r2SCANh run on rock-salt RbI [Fm-3m, no. 225] finished: isotropic shear modulus = 5.53 GPa, isotropic Young's modulus = 14.2 GPa, isotropic Poisson's ratio = 0.284, elastic constant C11 = 27.3 GPa, elastic constant C12 = 2.8 GPa, elastic constant C13 = 2.8 GPa [observed: shear modulus = 5.03 GPa, Young's modulus = 13.04 GPa (NaCl structure, polycrystal, 298 K, Voigt-Reuss-Hill average of single-crystal constants, from single-crystal elastic constants), Poisson's ratio = 0.31 (polycrystal, 298 K), C11 = 25.85 GPa (rock salt, single crystal), C12 = 3.82 GPa (cubic, single crystal, 300 K)]
HSE06+D3 run on rock-salt KF finished: isotropic shear modulus = 19.4 GPa, isotropic Young's modulus = 49.7 GPa, isotropic Poisson's ratio = 0.278, elastic constant C11 = 83.9 GPa, elastic constant C12 = 13.9 GPa, elastic constant C13 = 13.9 GPa [observed: shear modulus = 16.7 GPa (NaCl structure, polycrystal, 298 K, Voigt-Reuss-Hill average of single-crystal constants, from single-crystal elastic constants), Young's modulus = 42.58 GPa (NaCl structure, polycrystal, 298 K, Voigt-Reuss-Hill average of single-crystal constants, from single-crystal elastic constants), Poisson's ratio = 0.275 (isotropic average of measured elastic constants), C11 = 67.06 GPa (single crystal, 240 K), C12 = 15.2 GPa (cubic, single crystal, 295 K)]
r2SCANh run on Be3Al2Si6O18 [P6/mcc] finished: isotropic shear modulus = 80.8 GPa, isotropic Young's modulus = 212 GPa, isotropic Poisson's ratio = 0.314, elastic constant C11 = 320 GPa, elastic constant C12 = 136 GPa, elastic constant C13 = 127 GPa [observed: shear modulus = 79.2 GPa (beryl, 298 K, isotropic average), Poisson's ratio = 0.306 (beryl, single crystal, 298 K, sample of density 2.724 g/cm3, Hill average from single-crystal elastic constants, ultrasonic pulse), C11 = 280 GPa (beryl, single crystal, adiabatic), C12 = 128.9 GPa (hexagonal, single crystal, 298 K), C13 = 118.5 GPa (hexagonal, single crystal, 298 K)]
r2SCAN0 run on rhombohedral Sb [R-3m] finished: isotropic shear modulus = 24.7 GPa, isotropic Young's modulus = 59.7 GPa, isotropic Poisson's ratio = 0.211, elastic constant C11 = 104 GPa, elastic constant C12 = 33.2 GPa, elastic constant C13 = 21.0 GPa [observed: shear modulus = 20.4 GPa, Young's modulus = 78 GPa (293 K), Poisson's ratio = 0.33 (rhombohedral, polycrystal, derived from measured elastic moduli), C11 = 101 GPa (α-As type), C12 = 32.2 GPa (α-As type), C13 = 29.2 GPa (single crystal, 295 K)]
DFT (r2SCAN) run on Cs2AgBiBr6 [Fm-3m] finished: isotropic shear modulus = 9.61 GPa, isotropic Young's modulus = 25.5 GPa, isotropic Poisson's ratio = 0.327, elastic constant C11 = 41.4 GPa, elastic constant C12 = 16.3 GPa, elastic constant C13 = 16.3 GPa [observed: Young's modulus = 22.6 GPa, C11 = 44.5 GPa (by inelastic x-ray scattering, on a single crystal), C12 = 17.63 GPa (single crystal, inelastic X-ray scattering)]
HSE06+D3 run on NaCl-type BaSe finished: isotropic shear modulus = 24.4 GPa, isotropic Young's modulus = 61.6 GPa, isotropic Poisson's ratio = 0.260, elastic constant C11 = 104 GPa, elastic constant C12 = 12.2 GPa, elastic constant C13 = 12.2 GPa
r2SCAN0 run on Cr3Si [Pm-3n] finished: isotropic shear modulus = 74.2 GPa, isotropic Young's modulus = 181 GPa, isotropic Poisson's ratio = 0.221 [observed: shear modulus = 137 GPa, Young's modulus = 351 GPa, Poisson's ratio = 0.286]
rev-vdW-DF2 run on 211 MAX phase Cr2AlC finished: isotropic shear modulus = 135 GPa, isotropic Young's modulus = 324 GPa, isotropic Poisson's ratio = 0.202, elastic constant C11 = 355 GPa, elastic constant C12 = 71.4 GPa, elastic constant C13 = 105 GPa [observed: shear modulus = 116 GPa (211 MAX phase), Young's modulus = 288 GPa (211 MAX phase), Poisson's ratio = 0.2]
revTPSS run on MnP-type NiSi finished: isotropic shear modulus = 83.8 GPa, isotropic Young's modulus = 219 GPa, isotropic Poisson's ratio = 0.309, elastic constant C11 = 298 GPa, elastic constant C12 = 192 GPa, elastic constant C13 = 104 GPa [observed: NiSi (Pnma): Young's modulus = 132 GPa (average in polycrystalline thin film)]
revTPSS run on orthorhombic CuSe3Br [Pmna, no. 53] finished: isotropic shear modulus = 9.99 GPa, isotropic Young's modulus = 24.8 GPa, isotropic Poisson's ratio = 0.244, elastic constant C11 = 66.3 GPa, elastic constant C12 = 7.7 GPa, elastic constant C13 = 18.6 GPa
PBE0 run on cubic NiCr2O4 finished: isotropic shear modulus = 67.2 GPa, isotropic Young's modulus = 181 GPa, isotropic Poisson's ratio = 0.349, elastic constant C11 = 260 GPa, elastic constant C12 = 169 GPa, elastic constant C13 = 169 GPa [observed: C11 = 252 GPa (spinel), C12 = 140 GPa (spinel)]
vdW-DF3-opt2 run on portlandite Ca(OH)2 finished: isotropic shear modulus = 23.6 GPa, isotropic Young's modulus = 59.1 GPa, isotropic Poisson's ratio = 0.254, elastic constant C11 = 109 GPa, elastic constant C12 = 34.6 GPa, elastic constant C13 = 13.9 GPa [observed: shear modulus = 21.2 GPa (single crystal, Brillouin scattering), Young's modulus = 52.2 GPa (single crystal, Brillouin scattering), Poisson's ratio = 0.23 (single crystal, Brillouin scattering), C11 = 99.28 GPa (portlandite), C12 = 36.18 GPa (portlandite), C13 = 8.4 GPa (portlandite, single crystal, Brillouin spectroscopy)]